Task: estimate the MACE-MPA-0 (machine-learned potential) result for CdSiAs₂ in Ama2, no. 40.
Answer: V/N 25.5 A^3/atom

Q: What does PBEsol give for Nb₄SiC₃ in P6₃/mmc, no. 194?
A: The V/N is 12.3 A^3/atom.

Task: estimate the PBEsol result for Al₅P₂AsSb₂ in P1, no. 1 (remark: doubtful: it relaxed to a cell whose proportions differ from the given one's by over 8%).
Answer: V/N 24.1 A^3/atom

Task: estimate the vdW-DF2 result for Co₄N in Pm-3m, no. 221.
Answer: V/N 11.1 A^3/atom

Q: What does rev-vdW-DF2 give for Zr₄N₄AtI₃ in Amm2, no. 38?
A: The V/N is 24.6 A^3/atom.

Task: estimate the r2SCAN result for CaLaAuGa in P4₂/mmc, no. 131.
Answer: V/N 25.7 A^3/atom

In the lab, ZnO (P63mc) shows a volume of 11.90 Å³/atom (293 K, diffraction).
Task: estimate the PBEsol+U result for B3 ZnO.
Answer: V/N 11.9 A^3/atom

Task: estimate the LDA result for Ru5Au in P4/mmm.
Answer: V/N 13.8 A^3/atom

Task: estimate the HSE06 result for LiCd₂AlSe₄ in I-4, no. 82.
Answer: V/N 25.8 A^3/atom

Task: estimate the HSE06 result for LaYFe₂CSi₂ in Cm, no. 8 (+2.4% uniaxial deformation along [010]).
Answer: V/N 16.3 A^3/atom

Q: What does PET-OMat-S (machine-learned potential) give for Ti4CrN4 in I4/m?
A: The V/N is 10.3 A^3/atom.

Task: estimate the PBEsol result for Ta₇Rh₆ in R-3m, no. 166.
Answer: V/N 15.8 A^3/atom